DFT results

- Ta5Cr4 in I4/mmm, (110)-plane biaxial strain: -2%: r2SCAN-L density of states within about 0.2 eV of the Fermi energy 0.815 states/eV per atom
- Zr2Nb2AlGa in P4mm: MACE-MPA-0 (machine-learned potential) cell volume per atom 20 A^3/atom
- BaCaGeS4 in P2_1/m, -3% strain along the [100] axis, no transverse cell relaxation: PET-OMat-S (machine-learned potential) E_strained − E_unstrained 4.872 meV per atom, σ_uniaxial (tensile > 0) -2.041 GPa
- Ti2RuSi2 in P4/mbm: r2SCAN theoretical electronic band gap 0.0 eV
- NbSn2 in Fddd, at 4 GPa: LDA density of states within about 0.4 eV of the Fermi energy 0.520 states/eV per atom
- ordered Mg0.2Cd0.8Se in I-4: WC (remark: doubtful: it includes the strain energy of another functional's geometry) enthalpy of formation -0.7 eV per atom
- open-framework Si (Si24), uniaxial strain ε = +1.6% along [001]: MS0 hole effective mass (harmonic mean over directions) 0.338 m0, E_strained − E_unstrained 2.539 meV per atom, σ_uniaxial (tensile > 0) 2.361 GPa; vs lab value: unstrained Si (phase not stated): hole mass = 0.16 m_e (lowest hole mass)
- Co3Pt7 in C2/m: PBEsol+DMFT largest long-lived d-shell local moment in the paramagnetic state 1.571 μB, maximum equal-time d-shell moment 1.896 μB, mass enhancement m*/m 2.917
- double perovskite Sr2CuWO6, (100)-plane biaxial strain: +1.5%: CHGNet 0.3.0 (machine-learned potential) E_strained − E_unstrained 2.809 meV per atom, mean in-plane stress σ∥ (positive = tensile) 2.274 GPa
- SiCP2 in P2_1: PET-OMat-S (machine-learned potential) enthalpy of formation 0.4 eV per atom
- HfSn4Se10 in P-3m1, (0001)-plane biaxial strain: -0.5%: r2SCAN+D3(BJ) lattice strain perpendicular to the (0001) planes 0.371 %
- FePd in Pm-3m: SCAN (remark: not the ground state) density of states within about 0.2 eV of the Fermi energy 1.003 states/eV per atom, avg. Fermi velocity vF 3.693 10⁵ m/s, spin polarisation in the vicinity of the Fermi level -72.14 %, largest local magnetic moment (spin contribution) 3.237 μB; vs lab value: FePd (CuAuI type, P4/mmm): ordered moment = 2.85 μB (for Fe)
- C8H6Se2 in P2_1/c, constrained to the C8H6S2 lattice: GW (G0W0@PBEsol) theoretical minimum direct band gap 3.887 eV
- Ag7Pt in C2/m: PBEsol theoretical electronic band gap 0.0 eV
- Ba3HfSnO7 in I4mm: r2SCAN (remark: doubtful) hole effective mass (harmonic mean over directions) 1.552 m0
- In2O3 in C2/m, under 5 GPa: PBEsol hole effective mass (harmonic mean over directions) 1.175 m0
- SnTe in F-43m: LDA enthalpy of formation 0.1 eV per atom; vs lab value: SnTe (Fm-3m): formation enthalpy = -60.67 kJ/mol (298 K, mass spectrometry of the vapour)
- Ti2Ni12Si7 in P-3: HSE06 (remark: doubtful: it includes the strain energy of another functional's geometry) enthalpy of formation -0.6 eV per atom
- SrLaAu4Sn4 in P4mm: PBEsol (remark: doubtful: the k-mesh, or the interpolation on it, may be too coarse) density of states within about 0.2 eV of the Fermi energy 0.381 states/eV per atom
- ordered GaP0.5As0.5 in P-3m1: PBEsol+D3(BJ) (remark: doubtful: it includes the strain energy of another functional's geometry) enthalpy of formation 0.0 eV per atom
- Sc2FeAl4Sn2 in I4/mmm: TM cell volume per atom 19 A^3/atom
- InSc4N5 in I4/m, +0.75% biaxial strain in the (001) plane: PBEsol conduction-band effective mass 0.57 m0
- TiW2Mn in P4/nmm: LAK cell volume per atom 15 A^3/atom
- Cs3Ag2I in P4/mmm: PBEsol enthalpy of formation -0.4 eV per atom
- ScGeIO6 in P312, on the lattice of ScPbIO6: HSE06 theoretical electronic band gap 3.2 eV
- RhCo3 in P-6m2, constrained to the FeCo3 lattice: PBEsol magnetic moment per atom 1.3 μB per atom
- PdSnTeSe3 in P2_1, uniaxial strain ε = -1% along [010]: PBEsol density of states within about 0.4 eV of the Fermi energy 0.293 states/eV per atom, E_strained − E_unstrained 0.207 meV per atom, σ_uniaxial (tensile > 0) -0.492 GPa
- RaCrS2 in P4/nmm: HSE06 magnetic moment per atom 1.0 μB per atom
- Sc6Sn2O in P-3m1: SevenNet-0 (machine-learned potential) arithmetic mean of the Voigt and Reuss shear moduli 11.92 GPa, Young's modulus (Voigt–Reuss–Hill average) 34.23 GPa, elastic constant C11 110.3 GPa, elastic constant C12 89.34 GPa, elastic constant C13 70.77 GPa, elastic constant C33 121.4 GPa
- C10H14O4Pt in P-1: HSE06+D3(BJ) cell volume per atom 9 A^3/atom; vs lab value: volume = 9.54 Å³/atom (200 K, diffraction)
- Zn2Cd2SeTe3 in Amm2: PBEsol hole effective mass (harmonic mean over directions) 0.138 m0, median optical transition energy 4.193 eV
- ScIr2Cd in Fm-3m: PBEsol enthalpy of formation -0.4 eV per atom